DFT results

At the PBEsol+DMFT at 600 K, paramagnetic level, CaFe<sub>3</sub>O<sub>5</sub> (space group Cmcm, no. 63) shows a max. local √⟨m_z²⟩ (DMFT) of 4.76 μB, a DMFT long-time local moment along one axis in the paramagnetic state, maximum over sites of 4.7 μB and a paramagnetic DFT+DMFT gap of 3.8 eV.
According to PBEsol+DMFT at 600 K, paramagnetic, Na<sub>3</sub>Mn<sub>2</sub>SbO<sub>6</sub> (space group C2/m, no. 12) has a max. local √⟨m_z²⟩ (DMFT) of 4.87 μB, a DMFT long-time local moment along one axis in the paramagnetic state, maximum over sites of 4.9 μB and a paramagnetic DFT+DMFT gap of 3.0 eV.
According to PBEsol+DMFT at 600 K, paramagnetic, Ba3NiNb2O9 (space group P-3m1) has a max. local √⟨m_z²⟩ (DMFT) of 1.91 μB, a DMFT long-time local moment along one axis in the paramagnetic state, maximum over sites of 1.9 μB and a paramagnetic DFT+DMFT gap of 3.1 eV.
At the PBEsol+DMFT at 600 K, paramagnetic level, double perovskite Sr<sub>2</sub>CoTeO<sub>6</sub> shows a max. local √⟨m_z²⟩ (DMFT) of 2.87 μB, a DMFT long-time local moment along one axis in the paramagnetic state, maximum over sites of 2.8 μB and a paramagnetic DFT+DMFT gap of 2.1 eV.
According to PBEsol+DMFT at 600 K, paramagnetic, La3FeO6 (space group Cmc21) has a max. local √⟨m_z²⟩ (DMFT) of 4.68 μB, a DMFT long-time local moment along one axis in the paramagnetic state, maximum over sites of 4.6 μB and a paramagnetic DFT+DMFT gap of 3.9 eV.
At the PBEsol+DMFT at 600 K, paramagnetic level, MnAsO<sub>4</sub>·H<sub>2</sub>O (space group C2/c, no. 15) shows a max. local √⟨m_z²⟩ (DMFT) of 4.00 μB, a DMFT long-time local moment along one axis in the paramagnetic state, maximum over sites of 3.9 μB and a paramagnetic DFT+DMFT gap of 2.1 eV.
According to PBEsol+DMFT at 600 K, paramagnetic, Zn<sub>2</sub>Al<sub>3</sub>CrO<sub>8</sub> (space group R-3m, no. 166) has a max. local √⟨m_z²⟩ (DMFT) of 3.08 μB, a DMFT long-time local moment along one axis in the paramagnetic state, maximum over sites of 2.9 μB and a paramagnetic DFT+DMFT gap of 3.6 eV.
At the PBEsol+DMFT at 600 K, paramagnetic level, Na2FeO3 (space group P-1) shows a max. local √⟨m_z²⟩ (DMFT) of 3.98 μB, a DMFT long-time local moment along one axis in the paramagnetic state, maximum over sites of 3.9 μB and a paramagnetic DFT+DMFT gap of 0.9 eV.
At the PBEsol+DMFT at 600 K, paramagnetic level, Li<sub>2</sub>Mn<sub>3</sub>O(BO<sub>3</sub>)<sub>2</sub> (space group Cc, no. 9) shows a max. local √⟨m_z²⟩ (DMFT) of 4.85 μB and a paramagnetic DFT+DMFT gap of 4.2 eV.
According to PBEsol+DMFT at 600 K, paramagnetic, MnSeO4 (space group Cmcm) has a max. local √⟨m_z²⟩ (DMFT) of 4.86 μB and a DMFT long-time local moment along one axis in the paramagnetic state, maximum over sites of 4.8 μB.
According to PBEsol+DMFT at 600 K, paramagnetic, Cr2SiO4 (space group Fddd) has a max. local √⟨m_z²⟩ (DMFT) of 3.93 μB, a DMFT long-time local moment along one axis in the paramagnetic state, maximum over sites of 3.9 μB and a paramagnetic DFT+DMFT gap of 2.1 eV.
At the PBEsol+DMFT at 600 K, paramagnetic level, Mn(HCO<sub>3</sub>)<sub>2</sub> (manganese(II) bicarbonate) (space group P2<sub>1</sub>/c, no. 14) shows a max. local √⟨m_z²⟩ (DMFT) of 4.87 μB, a DMFT long-time local moment along one axis in the paramagnetic state, maximum over sites of 4.9 μB and a paramagnetic DFT+DMFT gap of 4.6 eV.
According to PBEsol+DMFT at 600 K, paramagnetic, orthorhombic LuFeO<sub>3</sub> has a max. local √⟨m_z²⟩ (DMFT) of 4.69 μB, a DMFT long-time local moment along one axis in the paramagnetic state, maximum over sites of 4.7 μB and a paramagnetic DFT+DMFT gap of 3.2 eV. Measurements on it find a band gap of 2.06 eV (orthorhombic perovskite, powder, UV-vis absorbance).
At the PBEsol+DMFT at 600 K, paramagnetic level, MnInO<sub>3</sub> (indium manganite) (space group P6<sub>3</sub>/mmc, no. 194) shows a max. local √⟨m_z²⟩ (DMFT) of 3.95 μB, a DMFT long-time local moment along one axis in the paramagnetic state, maximum over sites of 3.9 μB and a paramagnetic DFT+DMFT gap of 1.2 eV.
At the PBEsol+DMFT at 600 K, paramagnetic level, La<sub>2</sub>CoPtO<sub>6</sub> (space group P2<sub>1</sub>/c, no. 14) shows a max. local √⟨m_z²⟩ (DMFT) of 2.85 μB, a DMFT long-time local moment along one axis in the paramagnetic state, maximum over sites of 2.8 μB and a paramagnetic DFT+DMFT gap of 2.1 eV.